Formula, Symmetry, Case, Functional, Remark, Result, measured
tetragonal ordered ZnSn0.5Ge0.5As2, I-4, -, DFT (PBEsol), -, formation enthalpy -0.13 eV/atom, -
trigonal Pt3S2Se2Te2, P3m1, "N-for-S substitution (site 2 of 2), 1 in 8", PET-MAD-S 1.6 (machine-learned potential), doubtful: it includes the strain energy of another functional's geometry, substitution energy E_sub 3.70 eV, -
orthorhombic CsRbPdSe2, Imm2, "(100) face, 7.6 Å film", HISS, -, computed minimum direct energy gap 1.472 eV, -
monoclinic La2IrRu2Ni, C2/m, -, DFT (PBEsol), -, atomic volume 17.7 Å3/atom, -
tetragonal Ta3Mo4Cr, P4/mmm, "Co-for-Cr substitution, 1 in 4", r2SCAN+rVV10, -, DOS within ~0.4 eV of E_F 0.564 states/eV per atom; spin polarisation in the vicinity of the Fermi level 4.28 %; net magnetic moment of the simulation cell (spin only) 1.98 μ_B; max. atomic spin moment m_s 1.784 μ_B, -
tetragonal YAl6, P4/nbm, "Sr-for-Y substitution, 1 in 4", WC, doubtful: it includes the strain energy of another functional's geometry, substitution energy E_sub 0.72 eV, -
V6MnCo, P4/mmm, "neutral H interstitial, 32-atom cell", DFT (PBEsol), -, DOS within ~0.4 eV of E_F 0.842 states/eV per atom, -
Ir2CoZn, -, "(110) film, about 8 Å thick, with Fe for the outermost Co", DFT (r2SCAN), -, DOS within ~0.2 eV of E_F 0.774 states/eV per atom; spin polarisation in the vicinity of the Fermi level -12.81 %; max. atomic spin moment m_s 3.243 μ_B, -
orthorhombic HgP2, Pna2_1, "(100) face, 19.6 Å film", SevenNet-l3i5 (machine-learned potential), -, surface energy 0.17 J/m2, -
monoclinic ordered Hf0.5Zr0.5SSe, C2/m, "2D sheet, 5 layers", optB88-vdW, -, average electron effective mass 0.43 m_e, -
body-centered tetragonal indium, -, "substitutional Nb, 1 in 32", HISS, -, DOS within ~0.4 eV of E_F 0.390 states/eV per atom, -
tetragonal ordered Zr0.2Ti0.8Fe, P4/mmm, "(110) face, 8.4 Å film", DFT (r2SCAN), "doubtful: the cells may be in different spin or electronic states, so their differences needn't come from the stated change", surface energy 2.69 J/m2, -
cubic CeSn3S8, Pm-3m, -, SevenNet-0 (machine-learned potential), -, arithmetic mean of the Voigt and Reuss shear moduli 8.88 GPa; E_Hill 25.58 GPa; largest normal-mode wavenumber at the simulation cell's Brillouin-zone center 250.6 cm^-1; Hill-averaged Poisson ratio 0.441; longitudinal acoustic velocity (polycrystalline average) 4.245 km s⁻¹; polycrystalline shear wave velocity 1.380 km s⁻¹, -
orthorhombic ordered Cd0.6Zn0.4Se0.4Te0.6, Imm2, "(100) face, 8.7 Å film", DFT-LDA, -, electron affinity (EA) 4.29 eV, -
W3TaMo2Al2, Pmm2, -, HSEsol, -, computed energy gap 0.00 eV, -
cubic ZrAuCu4, F-43m, -, DFT (r2SCAN), "doubtful: the average over energy may be far from the value at the Fermi level itself, and can even change the other way", DOS within ~0.4 eV of E_F 0.425 states/eV per atom, -
orthorhombic ZrPtGa2, Pnma, "(001) face, 9.8 Å film", DFT (PBEsol), -, work function φ 3.99 eV, -
gamma-indium monoselenide, -, -, HSE06+D3(BJ), -, computed largest gap near E_F 1.139 eV; computed HOMO-LUMO gap 1.139 eV, "band gap = 1.35 eV (layered bulk crystal, polytype not specified, optical transmission)"
orthorhombic ordered WGe0.75Si1.25, Amm2, "Al-for-Si substitution (next to 3 Ge, 2 Si and 5 W), 20% Al", MS2, -, DOS within ~0.4 eV of E_F 0.252 states/eV per atom, -
HgGeSe, Pmn21, "(100) surface, 11.6 Å film", HISS, -, electron affinity (EA) 4.35 eV, -
monoclinic CaMgTaN3, P2_1/m, -, DFT (PBEsol), -, computed largest gap near E_F 0.841 eV; computed HOMO-LUMO gap 0.841 eV, -
tetragonal Na2SrCoO4, I-4, "(100) face, 11.4 Å film", r2SCAN+rVV10, -, electron affinity (EA) 4.76 eV, -
tetragonal Sc4Zn, I4/mmm, "(101) face, 6.4 Å film", DFT (PBEsol), -, computed energy gap 0.00 eV, -
CrFe2Ni5, I4/mmm, -, PBEsol+SOC, doubtful, magnetic moment 0.65 μB per atom, -
rhombohedral Au2CuZn4, R-3m, "(0001) face, 6.8 Å film", hybrid DFT (HSE06), doubtful, DOS within ~0.2 eV of E_F 0.219 states/eV per atom, -
monoclinic Bi2Se3O10, C2/c, "P-for-O substitution (site 4 of 5), 1 in 20", N12, -, net magnetic moment of the simulation cell (spin only) 1.002 μ_B; max. atomic spin moment m_s 0.385 μ_B, -
hexagonal Ti3Cu4Ge2, P-62m, "(10-10) face, 21.2 Å film", DFT (PBEsol), -, DOS within ~0.2 eV of E_F 0.574 states/eV per atom, -
tetragonal V2Te, P4/nmm, "P-for-Te substitution, 1 in 8", r2SCAN+SOC, -, DOS within ~0.4 eV of E_F 0.776 states/eV per atom, -
orthorhombic Sc6Ru3Ir2, Immm, -, MACE-MPA-0 (machine-learned potential), -, arithmetic mean of the Voigt and Reuss shear moduli 54.63 GPa; E_Hill 143.6 GPa; largest normal-mode wavenumber at the simulation cell's Brillouin-zone center 270.7 cm^-1; excess enthalpy over a mechanical mixture of Immm Sc6Ir5 and Immm Sc6Ru5 -14.25 meV/atom; Hill-averaged Poisson ratio 0.314; longitudinal acoustic velocity (polycrystalline average) 5.004 km s⁻¹, -
monoclinic CdSnAsSb, Cc, "(010) face, 4.5 Å film", hybrid DFT (HSE06), -, IP 5.41 eV, -
rhombohedral SRO, R-3c, "neutral O monovacancy, 30-atom cell", DFT (r2SCAN), -, displacement d_max of the most displaced host atom 0.222 angstrom, -
orthorhombic YPd6Zn5, Cmmm, "(010) face, 6.2 Å film", SOGGA, -, DOS within ~0.2 eV of E_F 0.442 states/eV per atom, -